Computed values

NbZr5C3N3 (space group P3m1, no. 156) by MACE-MPA-0 (machine-learned potential) -> lowest ω_opt(Γ) (< 0 if imaginary) 80.99 cm-1
GeSe, ultrathin sheet, in-plane εxx = εyy = -0.8% by HSE06@PBE -> calculated energy band gap 1.2 eV
FeSe, sheet, +3% biaxial strain in its plane by PET-OMat-S (machine-learned potential) -> lowest ω_opt(Γ) (< 0 if imaginary) 125.2 cm-1
TaNb3C4 (space group Cmmm), -2% biaxial strain in the (001) plane by GGA-PBE -> mean atomic volume 11 Å^3/atom
Pt3SSe5 (space group P3m1, no. 156), +2% biaxial strain parallel to (0001), zero out-of-plane strain by PBE+D3(BJ) -> mean NN distance 2.524 Å, shortest center-to-vertex distance in the Se coordination polyhedron 2.530 Å, maximum distance from Se to its first-shell neighbors 2.541 Å
V3HfN4 (space group Cmmm, no. 65) by GGA-PBEsol -> N(E) within ~0.2 eV of EF 0.702 states/eV per atom, near-EF spin polarization 30.21 %, maximum site-projected spin moment 0.669 Bohr magnetons
cubic BiNa3 by DFT-LDA -> K0 23 GPa
SnSi5N8 (space group R-3m, no. 166) by GGA-PBEsol -> Hill-averaged shear modulus GH 211.3 GPa, VRH Young's modulus 504.1 GPa, elastic stiffness coefficient c11 583.7 GPa, elastic stiffness coefficient c12 137.2 GPa, elastic stiffness coefficient c13 101.5 GPa
SnCd2GeO6 (space group R3, no. 146), biaxially strained by +0.8% in the (0001) plane by GGA-PBE -> unit-cell parameter a 5.431 Å, c lattice constant 15.08 Å, D_calc 6.622 g/cm^3, mean NN distance 2.028 Å, shortest center-to-vertex distance in the Sn coordination polyhedron 2.085 Å, maximum distance from Sn to its first-shell neighbors 2.137 Å
NbTi2HfSi4 (space group Pmmm, no. 47), biaxially strained by -1.2% in the (001) plane by r2SCAN meta-GGA -> unit-cell parameter a 3.613 Å, cell length b 4.443 Å, c lattice constant 7.652 Å, D_calc 6.481 g/cm^3, mean NN distance 2.620 Å, shortest center-to-vertex distance in the Nb coordination polyhedron 2.606 Å
cubic perovskite ZrBaO3, at 5 GPa by HSE06 hybrid DFT -> calculated smallest direct gap 5.037 eV; vs measured: ZrBaO3 (cubic perovskite, Pm-3m) at ambient pressure: smallest direct gap = 4.86 eV (UV-visible transmittance)
NiCo2RuSi8 (space group Pmmm, no. 47), biaxially strained by +1.5% in the (001) plane by GFN1-xTB (tight binding) -> total energy per atom referenced to zero strain 4.298 meV/atom, avg. in-plane stress (+ = tension) 3.057 GPa
GaScGeSiO7 (space group P1, no. 1), -3% biaxial strain parallel to (001), zero out-of-plane strain by HSE06 hybrid DFT -> calculated smallest direct gap 6.229 eV
NbRuSr2O6 (space group I4/m, no. 87), -4.5% biaxial strain parallel to (001), zero out-of-plane strain by SevenNet-l3i5 (machine-learned potential) -> total energy per atom referenced to zero strain 63.21 meV/atom, avg. in-plane stress (+ = tension) -18.64 GPa
dhcp Mg (space group P63/mmc) by CHGNet 0.3.0 (machine-learned potential) -> mean atomic volume 23 Å^3/atom
SnHf2SiO8 (space group Cmm2, no. 35) by PW91 -> calculated energy band gap 2.8 eV
GeSi7 (space group P-4m2) by DFT-LDA -> calculated energy band gap 0.4 eV
VHf2 (space group P-3m1, no. 164), biaxially strained by +2% in the (0001) plane by GGA-PBE -> mean atomic volume 20 Å^3/atom
GaIn4As5 (space group R3m, no. 160), at 4 GPa by GGA-PBEsol -> volume change -5.882 %
CuCoSb6 (space group Pmn21, no. 31), +1.5% [010] uniaxial strain by PBE+D3(BJ) -> mean atomic volume 23 Å^3/atom
Ti4S7Te (space group Pm, no. 6) by DFT-LDA -> N(E) within ~0.4 eV of EF 0.493 states/eV per atom
Ti2SnO6 (space group C2, no. 5), biaxially strained by +1.5% in the (001) plane by GGA-PBEsol -> total energy per atom referenced to zero strain 0.536 meV/atom, avg. in-plane stress (+ = tension) 0.307 GPa
NiFe5 (space group C2/m, no. 12) by PET-OMat-S (machine-learned potential) -> lowest ω_opt(Γ) (< 0 if imaginary) 146.4 cm-1
LaMn2Si2 (space group I4/mmm), +1.5% biaxial strain in the (001) plane by revPBE -> N(E) within ~0.2 eV of EF 0.582 states/eV per atom, near-EF spin polarization -15.40 %, maximum site-projected spin moment 1.891 Bohr magnetons; vs measured: unstrained LaMn2Si2 (I4/mmm): ordered moment = 2.74 μB (for Mn, 4.2 K, neutron powder diffraction)